rocksalt lutetium monosulfide, (001)-plane biaxial strain: -0.75% by WC => cell volume per atom 19 Å3/atom [observed: unstrained LuS (Fm-3m): volume 19.21 Å³/atom (diffraction)]
Cu3SbSe4 in P-43m by DFT-PBEsol => cell volume per atom 20 Å3/atom [observed: Cu3SbSe4 (I-42m): volume 22.59 Å³/atom (diffraction)]
trigonal Pt$_2$Ge$_3$ in P-3m1, #164 by DFT-PBEsol => cell volume per atom 18 Å3/atom
hexagonal Li$_2$CuP in P6$_3$/mmc, #194 by DFT (LDA) => cell volume per atom 13 Å3/atom [observed: volume 13.67 Å³/atom (150 K, diffraction)]
rocksalt calcium monotelluride, (001)-plane biaxial strain: +2% by DFT-PBEsol => cell volume per atom 32 Å3/atom [observed: unstrained CaTe (Fm-3m): volume 31.93 Å³/atom (diffraction)]
rhombohedral sodium indate in R-3m, #166, (0001)-plane biaxial strain: +1.2% by DFT (LDA) => cell volume per atom 12 Å3/atom
rhombohedral zinc silicon nitride in R-3m, #166, (0001)-plane biaxial strain: +0.8% by DFT-PBE => cell volume per atom 9 Å3/atom
columbium, at p = 6 GPa by DFT-PBE => cell volume per atom 18 Å3/atom [observed: Nb (Im-3m) at ambient pressure: volume 18.56 Å³/atom (diffraction)]
hexagonal close-packed metallic silver, (0001)-plane biaxial strain: +1% by PET-MAD-S 1.6 (machine-learned potential) => cell volume per atom 18 Å3/atom [observed: unstrained Ag (P63/mmc): volume 17.81 Å³/atom (diffraction)]
copper, (001)-plane biaxial strain: -0.8% by RPBE => cell volume per atom 12 Å3/atom [observed: unstrained Cu (Fm-3m): volume 11.81 Å³/atom (diffraction)]
cubic LiPdAl$_2$ in Fm-3m, #225 by PET-OMAD-S (machine-learned potential) => cell volume per atom 14 Å3/atom [observed: volume 13.81 Å³/atom (diffraction)]
trigonal BaAlGeH in P3m1, #156, at p = 2 GPa by PBE+D3(BJ) => cell volume per atom 20 Å3/atom [observed: BaAlGeH (P3m1) at ambient pressure: volume 21.32 Å³/atom (300 K, diffraction)]